First-principles data

* Pa<sub>3</sub>Rh<sub>3</sub>Sb<sub>4</sub> (I-43d): r2SCAN meta-GGA static dielectric constant 54.2
* TiTa<sub>4</sub>Ge<sub>3</sub> (I4/mcm): r2SCAN meta-GGA bulk modulus 203 GPa
* Bi3FeMo2O12 (C2/c): r2SCAN+U (remark: without LO-TO splitting) highest zone-center phonon 899 cm-1
* Hf<sub>6</sub>MoZn<sub>5</sub> (Cmmm): r2SCAN with the coupling to phonons Sommerfeld coefficient γ in r2SCAN 24.65 mJ/(mol K²)
* Co<sub>2</sub>Ga<sub>2</sub>GeO<sub>8</sub> (C2/m): r2SCAN+U bulk modulus 178 GPa
* CaFeN (P42/mmc): r2SCAN meta-GGA magnetic moment 0.00 μB/atom
* NaSn3P3 (Pmc21), temperature: 300, bands: hse06, carriers: holes, doping: 19: strained cells' levels (r2SCAN, without spin-orbit coupling) holes' deformation potential 1.7 eV
* GaSiS (R-3m): HSE06 hybrid DFT calculated band gap 1.87 eV
* Ti<sub>3</sub>N<sub>2</sub> (Pnma): r2SCAN meta-GGA shear modulus 121 GPa, Young's modulus 305 GPa
* rhombohedral BiAlO<sub>3</sub>: r2SCANh calculated band gap 4.21 eV
* ScAuSi (F-43m): r2SCAN meta-GGA volume 19.4 Å³/atom [experiment: ScAuSi (P-6m2): volume 17.42 Å³/atom (diffraction)]
* BaMgSiS<sub>4</sub> (Ama2): r2SCAN meta-GGA shear modulus 19 GPa, Young's modulus 49 GPa